compound  symmetry  system  theory  V/N [Å³/atom]  experimental value
Zr2CN  Pmmm  -  PBE  12.6  -
tetragonal NbRu  -  at 3 GPa  PBEsol  15.3  NbRu (P4/mmm) at ambient pressure: volume 15.21 Å³/atom (diffraction)
6R-CaGe2  R-3m  -  PBEsol  23.0  -
Fe2GeSi  P-6m2  +2% biaxial strain in the (0001) plane  MACE-MPA-0 (machine-learned potential)  13.9  -
HfSnSi2O8  P2  -  MACE-MPA-0+D3(BJ) (machine-learned potential)  11.1  -
ε-Ag3Sn  Pmmn  -0.8% uniaxial strain along [001]  PET-MAD-S 1.6 (machine-learned potential)  18.8  unstrained Ag3Sn (Pmmn): volume 18.49 Å³/atom (diffraction)
A15 Nb3Ga  -  -  MS2  17.2  volume 17.21 Å³/atom (diffraction)
Tl3AsO3  R3m  -  SevenNet-l3i5 (machine-learned potential)  22.6  -